| crystal | symmetry | case | method | remark | result | experiment |
|---|---|---|---|---|---|---|
| monoclinic PbCd<sub>3</sub>S<sub>4</sub> | Pm | (001)-plane biaxial strain: +2.25% | HSE06 | - | lattice constant a 7.244 Å; lattice constant b 4.298 Å; lattice constant c 7.216 Å; density 4.986 g/cm³; mean distance to the nearest neighbour 2.590 Å; shortest distance from S to its first shell of neighbours 2.556 Å | - |
| Re3Ru | Imm2 | -2.4% uniaxial strain along [001] | r2SCAN | - | lattice constant a 2.764 Å; lattice constant b 8.835 Å; lattice constant c 4.667 Å; density 19.22 g/cm³; mean distance to the nearest neighbour 2.691 Å; shortest distance from Re to its first shell of neighbours 2.690 Å | - |
| monoclinic Sr<sub>2</sub>YBiO<sub>2</sub>Te<sub>3</sub> | Cm | (001)-plane biaxial strain: -2.4% | HSE06 | - | lattice constant a 13.98 Å; lattice constant b 4.178 Å; lattice constant c 9.698 Å; density 6.062 g/cm³; mean distance to the nearest neighbour 2.483 Å; shortest distance from Y to its first shell of neighbours 2.028 Å | - |
| orthorhombic CoNiFeCu | Pmm2 | (001)-plane biaxial strain: +3% | PBEsol | - | lattice constant a 2.533 Å; lattice constant b 8.286 Å; lattice constant c 4.273 Å; density 8.778 g/cm³; mean distance to the nearest neighbour 2.481 Å; shortest distance from Cu to its first shell of neighbours 2.480 Å | - |
| orthorhombic MnB<sub>4</sub> | Pnnm | (100)-plane biaxial strain: +2% | PBEsol | - | lattice constant a 4.535 Å; lattice constant b 5.445 Å; lattice constant c 2.979 Å; density 4.433 g/cm³; mean distance to the nearest neighbour 1.796 Å; shortest distance from B to its first shell of neighbours 1.738 Å | unstrained MnB4 (monoclinic): density 4.45 g/cm³ (theoretical density from lattice) |
| Y6WO12 | R-3 | +2% uniaxial strain along [0001] | HSE06 | - | lattice constant a 9.693 Å; lattice constant c 9.493 Å; density 5.865 g/cm³; mean distance to the nearest neighbour 2.089 Å; shortest distance from Y to its first shell of neighbours 2.179 Å; longest distance from Y to its first shell of neighbours 2.681 Å | unstrained Y6WO12 (Fm-3m): density 6000 kg/m³; unstrained Y6WO12 (R-3): a = 9.751, c = 9.309 Å (diffraction) |
| ScICl | P1 | +1.5% biaxial strain in the (001) plane | r2SCAN+D3(BJ) | - | lattice constant a 7.593 Å; lattice constant b 7.705 Å; lattice constant c 8.026 Å; density 3.892 g/cm³; mean distance to the nearest neighbour 2.680 Å; shortest distance from Cl to its first shell of neighbours 2.521 Å | - |
| trigonal TlNO<sub>2</sub> | P3<sub>1</sub>21 | (0001)-plane biaxial strain: -2.4% | HSE06 | - | lattice constant a 5.549 Å; lattice constant c 7.711 Å; density 6.066 g/cm³; mean distance to the nearest neighbour 1.653 Å; shortest distance from Tl to its first shell of neighbours 2.862 Å; longest distance from Tl to its first shell of neighbours 3.323 Å | unstrained TlNO2 (P3121): a = 5.549, c = 7.323 Å (neutron powder diffraction); unstrained TlNO2 (Pm-3m): density 5.7 g/cm³ (298 K) |
| monoclinic RuInO<sub>4</sub> | P2<sub>1</sub>/c | (001)-plane biaxial strain: +3% | r2SCAN | - | lattice constant a 5.856 Å; lattice constant b 4.901 Å; lattice constant c 5.499 Å; density 6.342 g/cm³; mean distance to the nearest neighbour 1.974 Å; shortest distance from O to its first shell of neighbours 1.932 Å | - |
| rhombohedral CuTiNS | R-3m | - | r2SCAN | - | lattice constant a 3.500 Å; lattice constant c 28.90 Å; density 5.119 g/cm³; mean distance to the nearest neighbour 2.131 Å; shortest distance from Ti to its first shell of neighbours 1.979 Å; longest distance from Ti to its first shell of neighbours 2.048 Å | - |
| alpha-As<sub>2</sub>Te<sub>3</sub> | C2/m | (100)-plane biaxial strain: -0.8% | HSE06+D3 | - | lattice constant a 14.53 Å; lattice constant b 3.960 Å; lattice constant c 9.861 Å; density 6.258 g/cm³; mean distance to the nearest neighbour 2.678 Å; shortest distance from Te to its first shell of neighbours 2.625 Å | As2Te3 (C2/m): a = 14.337, b = 4.015, c = 9.887 Å (powder diffraction, on the paper's own axes); unstrained As2Te3 (monoclinic, C2/m): density 6.25 g/cm³ |
| orthorhombic CsPbBr<sub>3</sub> | - | under uniaxial strain of +2% in the [001] direction | r2SCAN | - | lattice constant a 9.774 Å; lattice constant b 4.595 Å; lattice constant c 17.28 Å; density 4.962 g/cm³; mean distance to the nearest neighbour 3.118 Å; shortest distance from Pb to its first shell of neighbours 2.873 Å | CsPbBr3 (perovskite, Pnma): a = 5.874 Å (on the paper's own axes); unstrained CsPbBr3 (orthorhombic, Pnma): density 4.87 g/cm³ (300 K) |
| CO<sub>2</sub> phase III | - | (010)-plane biaxial strain: +1.5% | HSE06+D3 | - | lattice constant a 5.664 Å; lattice constant b 4.917 Å; lattice constant c 6.661 Å; density 1.576 g/cm³; mean distance to the nearest neighbour 1.162 Å; shortest distance from C to its first shell of neighbours 1.162 Å | unstrained CO2 (solid, Pa-3): density 1.565 g/cm³ (193 K) |
| tetragonal ZrIn<sub>2</sub>Ga | I4/mmm | - | r2SCAN | - | lattice constant a 4.107 Å; lattice constant c 9.782 Å; density 7.862 g/cm³; mean distance to the nearest neighbour 2.904 Å | - |
| C20H20AsF6O4S12 | P-1 | at 2 GPa | rVV10 | - | lattice constant a 5.296 Å; lattice constant b 9.094 Å; lattice constant c 15.61 Å; density 2.196 g/cm³; mean distance to the nearest neighbour 1.351 Å; shortest distance from H to its first shell of neighbours 1.091 Å | C20H20AsF6O4S12 (P-1): a = 5.752, b = 9.428, c = 15.874 Å (single crystal, 293 K, single-crystal X-ray diffraction, on the paper's own axes) |
| orthorhombic ordered Sn<sub>2.5</sub>Si<sub>1.5</sub>Pb | Imm2 | (001)-plane biaxial strain: -0.5% | r2SCAN | - | lattice constant a 4.338 Å; lattice constant b 4.426 Å; lattice constant c 32.38 Å; density 5.834 g/cm³; mean distance to the nearest neighbour 2.684 Å; shortest distance from Sn to its first shell of neighbours 2.626 Å | - |
| NaHg2GaS4 | I-42m | +1.5% biaxial strain in the (001) plane | HSE06 | - | lattice constant a 6.174 Å; lattice constant c 10.37 Å; density 5.228 g/cm³; mean distance to the nearest neighbour 2.415 Å; shortest distance from Na to its first shell of neighbours 2.748 Å; longest distance from Na to its first shell of neighbours 2.748 Å | - |
| rhombohedral RbAmO<sub>2</sub>F<sub>2</sub> | R-3m | - | PBEsol | - | lattice constant a 4.231 Å; lattice constant c 19.79 Å; density 6.474 g/cm³; mean distance to the nearest neighbour 2.208 Å; shortest distance from Rb to its first shell of neighbours 2.850 Å | - |
| monoclinic ordered Hf<sub>2.5</sub>Ti<sub>0.5</sub>Rh<sub>4</sub>In | P2/m | (100)-plane biaxial strain: +2.4% | r2SCAN | - | lattice constant a 7.786 Å; lattice constant b 4.617 Å; lattice constant c 8.245 Å; density 11.96 g/cm³; mean distance to the nearest neighbour 2.661 Å; shortest distance from In to its first shell of neighbours 2.752 Å | - |
| tetragonal CSe<sub>2</sub> | P4<sub>2</sub>/mnm | P = 1.5 GPa | r2SCAN+D3(BJ) | doubtful | lattice constant a 5.203 Å; lattice constant c 5.776 Å; change in volume -15.91 % | - |
| CrPd6Zn | P4/mmm | spins parallel | PBEsol | - | lattice constant a 3.835 Å; lattice constant c 7.672 Å; density 11.12 g/cm³; mean distance to the nearest neighbour 2.695 Å | - |
| triclinic C<sub>11</sub>H<sub>17</sub>NO<sub>3</sub> | P1 | P = 2 GPa | rVV10 | - | lattice constant a 5.508 Å; lattice constant b 6.227 Å; lattice constant c 8.129 Å; density 1.473 g/cm³; mean distance to the nearest neighbour 1.162 Å; shortest distance from O to its first shell of neighbours 1.375 Å | - |
| murchisite (Cr<sub>5</sub>S<sub>6</sub>) | P-31c | - | r2SCAN | not the ground state | lattice constant a 6.091 Å; lattice constant c 11.71 Å; density 3.993 g/cm³; mean distance to the nearest neighbour 2.464 Å | a = 5.982, c = 11.509 Å (hP22), density 4.261 g/cm³ (x-ray) |
| trigonal SrRuTeO<sub>6</sub> | P312 | (0001)-plane biaxial strain: -1.5% | HSE06 | - | lattice constant a 5.141 Å; lattice constant c 5.460 Å; density 5.479 g/cm³; mean distance to the nearest neighbour 1.995 Å; shortest distance from O to its first shell of neighbours 1.920 Å; longest distance from O to its first shell of neighbours 1.974 Å | - |